Calculations on CaSc2Pd2 [P4/mbm] with DFT (PBEsol) yield a V/N of 21 Å^3/atom.
With DFT (r2SCAN), we obtain for a Ti₂FeIr(110) slab [Fm-3m] (6.4 Å thick film) (remark: doubtful) a magnetic moment per atom of 0.2 μ_B/atom.
Calculations on neutral interstitial cobalt in MoCo₃Si₅ [I-4m2] (36-atom host supercell, chemical potentials taken from the elemental phases) with DFT (LDA) (remark: doubtful: it includes the strain energy of another functional's geometry) yield a formation energy E_f of -0.5 eV.
With hybrid DFT (HSE06), we obtain for a Sc₂Pt₄AlSi(010) slab [Amm2] (5.3 Å thick film) a WF of 4.1 eV.
Calculations on Sc₁₀TaGe₅ [Amm2] (two solute atoms far from each other) with HISS (remark: doubtful: it includes the strain energy of another functional's geometry) yield a defect–defect interaction energy (negative if attractive) of 0.394 eV.
With DFT (r2SCAN), we obtain for an iron dopant on a manganese site in kutnahorite (CaMnC₂O₆) (1 out of 4) a cell length a of 4.884 Å, a unit-cell parameter c of 16.18 Å, an average nearest-neighbor distance at the 6-coordinate dopant site of 2.137 Å and a lattice volume change on a per-atom basis of -0.733 %.
With PET-OMat-S (machine-learned potential), we obtain for the (100) surface of Ni3Cu [Imm2] (3.7 Å film) a surface formation energy of 2.2 J m-2.
Calculations on a neutral missing iridium atom (13-fold site) in Ti₅MnIr₆ [Immm] (24-atom simulation cell) with DFT (PBEsol) yield a mean density of states in a window of roughly ±0.4 eV centred on E_F of 0.658 states/eV per atom, a spin polarization near the Fermi level of -8.02 %, a total magnetic moment per cell of 2.224 μ_B and a maximum local spin moment of 1.861 μ_B.
With DFT (r2SCAN), we obtain for a neutral palladium-on-hafnium antisite in HfPd₂Si₂ [I4/mmm] (25-atom host supercell, chemical potentials taken from the elemental phases) a formation energy E_f of 1.9 eV.
Calculations on an iodine dopant on a selenium site in BaAg₂SnS₂Se₂ [C2] (1 out of 8) with PET-OMAD-S (machine-learned potential) yield a substitutional energy of 0.6 eV.
Calculations on Pd3Cu5 [Cmmm] with hybrid DFT (HSE06) yield a mean density of states in a window of roughly ±0.4 eV centred on E_F of 0.245 states/eV per atom.
With hybrid DFT (HSE06), we obtain for Mg₂Sc₃Cu [P4/mmm] a mean density of states in a window of roughly ±0.4 eV centred on E_F of 0.560 states/eV per atom.
With DFT (r2SCAN), we obtain for a neutral magnesium-on-indium antisite (site 1 of 2) in Mg₇In₄Sn [P-3m1] (48-atom host supercell, chemical potentials taken from the elemental phases) a formation energy E_f of 0.3 eV.
Calculations on Ca₉Mg₉Pd₁₇AuSi₁₈ [R3m] with DFT (r2SCAN) yield a cell length a of 12.75 Å and a unit-cell parameter c of 20.95 Å.
With rMS-RPBEl, we obtain for a VRu₃Si₂(110) slab [P4/mmm] (8.2 Å thick film) (remark: doubtful) a maximum local spin moment of 0.491 μ_B.
Calculations on ScTeCl [Pmmn] with mBJ yield a calculated bandgap energy of 1.1 eV.
With hybrid DFT (HSE06), we obtain for a neutral missing nickel atom (site 3 of 4) in Mn₂PtNi₉ [Cmmm] (24-atom host supercell, chemical potentials taken from the elemental phases) (remark: doubtful: it includes the strain energy of another functional's geometry) a formation energy E_f of 1.6 eV.
With DFT (r2SCAN), we obtain for orthorhombic Ca₃Mn₂O₇ [Cmc2₁] (remark: not the ground state) a maximum local spin moment of 2.585 μ_B.
With LAK, we obtain for MnFePd₃Ni₃ [P4mm] a mean density of states in a window of roughly ±0.4 eV centred on E_F of 0.482 states/eV per atom, a spin polarization near the Fermi level of -44.44 % and a maximum local spin moment of 3.881 μ_B.
With hybrid DFT (HSE06), we obtain for an ordered Cd₀.₆Hg₀.₄Se(11-20) slab [R3m] (8.6 Å thick film) a surface formation energy of 0.2 J m-2.
With r2SCAN+rVV10, we obtain for MoNiAs [P-62m] a mean density of states in a window of roughly ±0.2 eV centred on E_F of 0.777 states/eV per atom.
As measured, MnTe (P63mc) has a work function of 4.2 eV (film, UPS). Calculations on a wurtzite MnTe(11-20) slab [P6₃mc] (6.6 Å thick film) with optB86b-vdW (remark: not the ground state) yield a WF of 4.9 eV.
With optB88-vdW, we obtain for Pd₂Pt₃Te [C2/m] (remark: doubtful: the average over energy may be far from the value at the Fermi level itself, and can even change the other way) a mean density of states in a window of roughly ±0.4 eV centred on E_F of 0.719 states/eV per atom.
With DFT (r2SCAN), we obtain for Nb₄Si₄BiSb₃ [I4mm] a V/N of 19 Å^3/atom.